DFT results

formula & symmetry & case & theory & remark & result & expt. \\
\hline
monoclinic barium bismuthate & C2/m, No. 12 & under biaxial strain of +3% in the (100) plane & PET-OMAD-S (machine-learned potential) & - & strain energy Es 19.90 meV atom⁻¹; average in-plane stress (σxx + σyy)/2 (tensile > 0) 6.208 GPa & - \\
AlGaO3 & Cm, No. 8 & - & HSEsol & - & theoretical minimum direct band gap 4.846 eV & AlGaO3 (alloy, R-3c): band gap = 6.45 eV (film, XPS energy-loss onset) \\
Cs4TiGeCl12 & R-3m, No. 166 & external pressure of 8 GPa & r2SCAN+D3(BJ) & - & conduction-band effective mass 1.18 m0 & - \\
shandite-type Ni3Pb2Se2 & R-3m, No. 166 & - & MACE-MPA-0 (machine-learned potential) & - & volume 19.4 Å3/atom & volume = 18.59 Å³/atom (diffraction) \\
C16 Zr2Fe & - & - & LDA & - & minimum optical phonon frequency ω_min at the Γ point (imaginary modes negative) 65.42 cm^-1 & - \\
FePt3Co2 & Pmmm & - & WC & - & largest atomic spin magnetic moment 3.058 μ_B & - \\
AuCrTe2 & P-3m1 & - & vdW-DF-cx & - & formation energy per atom 0.03 eV/atom & - \\
ordered MoS1.25Se0.75 & P3m1, No. 156 & under biaxial strain of +1.2% in the (0001) plane & PBE+D3(BJ) & - & volume 18.5 Å3/atom & - \\
cesium magnesium fluoride & Pm-3m, No. 221 & - & GW (G0W0 from LDA) & - & theoretical Eg 10.64 eV & - \\
TaZr2N3 & I4/mmm & - & WC & - & density of states within about 0.2 eV of the Fermi energy 0.349 states/eV per atom & - \\
CoRuSi2 & P4mm & at 6 GPa & PET-MAD-S 1.6 (machine-learned potential) & - & volume 11.7 Å3/atom & - \\
CaFeF4 & I4/mcm, No. 140 & under biaxial strain of -2.4% in the (001) plane & GGA-PBEsol & - & net spin moment 0.67 Bohr magnetons per atom & - \\
CaCoNiP2 & I-4m2, No. 119 & at the lattice parameters of CaCoNiAs2 & GGA-PBE & - & density of states within about 0.2 eV of the Fermi energy 0.836 states/eV per atom & - \\
tungsten disulphide & - & freestanding sheet & MACE-MPA-0 (machine-learned potential) & without LO-TO splitting & highest-frequency Γ mode without LO–TO splitting 421 cm^-1 & - \\
Ca2BiTaO6 & Pmm2, No. 25 & - & rVV10 & - & conduction-band effective mass 2.25 m0 & - \\
2H-tungsten diselenide & - & uniaxial [0001] strain of -1.2% & PBE+D3(BJ) & - & static dielectric constant ε0 13.6 & unstrained WSe2 (P63/mmc): static permittivity = 16 (in the basal plane) \\
Na2PO8Cl & P3, No. 143 & - & PW91 & - & theoretical Eg 0.00 eV & - \\
SrPbSn2O6 & P4/mmm, No. 123 & - & SevenNet-0 (machine-learned potential) & - & volume 14.0 Å3/atom & - \\
ordered W0.25Mo0.75S1.5Se0.5 & Cm, No. 8 & ε_biax = +4.5% in the (100) plane, all other strains zero & GFN1-xTB (tight binding) & doubtful: it relaxed to a cell whose proportions differ from the given one's by over 8% & mh* (harmonic average over directions) 0.892 m0; strain energy Es 40.91 meV atom⁻¹; average in-plane stress (σxx + σyy)/2 (tensile > 0) 7.400 GPa & - \\
CaEuAl8 & Cmmm, No. 65 & at the lattice parameters of SrEuAl8 & GGA-PBE & - & largest atomic spin magnetic moment 6.551 μ_B & - \\
Ti2CSi & Pmm2 & - & MACE-MPA-0 (machine-learned potential) & - & formation energy per atom -0.32 eV/atom & - \\
Co2NiCu2 & Imm2, No. 44 & under biaxial strain of +1% in the (010) plane & GGA-PBEsol & - & lattice parameter a 2.475 Å; b-axis length 3.542 Å; c 12.36 Å; mass density 9.307 g/cm³; mean distance to the closest neighbouring atom 2.452 Å; minimum first-shell distance around Cu 2.449 Å & - \\
GeSi2 & P3m1, No. 156 & - & HSE & - & theoretical Eg 1.33 eV & - \\
rhombohedral trinickel diselenide & R32, No. 155 & under biaxial strain of -1.5% in the (0001) plane & LDA & - & minimum optical phonon frequency ω_min at the Γ point (imaginary modes negative) 159.8 cm^-1 & - \\